compound, space group, system, functional, calculated band-gap energy [eV], experimental value
SrMg31Ge16, I-43m, -, B3LYP, 1.28, -
Cs2AuBr5, I4mm, -, HSE06 hybrid DFT, 1.52, -
Cu2MnTe2, P2/c, -, r2SCAN+rVV10, 0.46, -
Na2AgAlP2, Ibam, -, DD-r2SCANH with spin-orbit coupling, 2.18, -
Sr7AgZr8(BO3)16, P-1, -, r2SCAN0, 3.03, -
Bi2MoO6, C2/m, -, HSE06 hybrid DFT, 2.51, "Bi2MoO6 (γ, Pca21): optical gap = 2.84 eV (powder, direct-gap Kubelka-Munk plot, 16 nm crystallites, diffuse reflectance)"
Mg4O3(OH)2, P-3m1, -, HSE06 hybrid DFT, 6.23, -
Ba8PtO2, C2/m, -, HSE06 hybrid DFT, 0.00, -
fluoborite (Mg3(BO3)F3), -, -, HSE06 hybrid DFT, 7.66, -
Ba2BiFeS5, Pnma, -, HSE06 hybrid DFT, 2.18, "band gap = 1.28 eV (orthorhombic Pnma, powder, UV-vis-NIR absorption)"
K3GdI6, C2, -, HSE06 hybrid DFT, 4.25, -
Mg3CdSe4, P-43m, -, DD-r2SCANH with spin-orbit coupling, 3.70, -
Sc3CrO6, R-3, -, HSE06 hybrid DFT, 5.02, -
Hf3Zr9O4, R32, -, r2SCAN+rVV10, 0.00, -
Ba15Zr12Ti4SnO48, R3m, -, r2SCANh, 3.43, -
RbCuO, I4/mmm, -, an optimally tuned hybrid with spin-orbit coupling, 3.68, -
β-InSe, P63/mmc, -, an optimally tuned hybrid with spin-orbit coupling, 1.48, "band gap = 1.27 eV (300 K, optical absorption)"
Ba2ZnTeO6, C2/m, -, HSE06 hybrid DFT, 3.95, "Ba2ZnTeO6 (12-layer polytype, R-3m): band gap = 3.52 eV (powder, UV-visible absorption)"
Ba2CdTe3, Pnma, start: r²SCAN, GW (G0W0@r2SCAN), 2.69, -
BiVO4, Pbcn, -, G0W0 with spin-orbit coupling, 3.80, -
La2Ga2Se, R-3m, -, r2SCAN meta-GGA, 0.00, -
AgInS2, Pna21, -, evGW0, 1.81, "band gap = 2.01 eV (10 K, photoluminescence)"
MgAl2SiN4, I-42m, -, GW (G0W0@r2SCAN), 5.29, -
CuAu-ordered In0.5Ga0.5Sb, -, start: HSE06, GW (G0W0@HSE06), 0.47, "In0.5Ga0.5Sb (alloy, F-43m): band gap = 0.43 eV"
Ga16Mo7SeO48, Fmmm, start: r²SCAN, GW (G0W0@r2SCAN), 2.24, -
Sn5Se7, C2/m, -, HSE06 hybrid DFT, 0.00, -
Ag2CdSiTe4, I-4, -, HSE06 hybrid DFT, 1.48, -
ordered Mg0.5Hg0.25Cd0.25S, I-42m, -, G0W0 with spin-orbit coupling, 3.06, -
Ga10Ge2O19, Pm, -, HSE06 hybrid DFT, 3.78, -
LaCrO3, Pnma, -, HSE06 hybrid DFT, 4.41, "optical gap = 3.4 eV (orthorhombic, optical measurement)"
Sr32NbV7N32, P1, -, r2SCAN meta-GGA, 0.38, -
SrLu2Se4, Pnma, -, HSE06 hybrid DFT, 2.23, -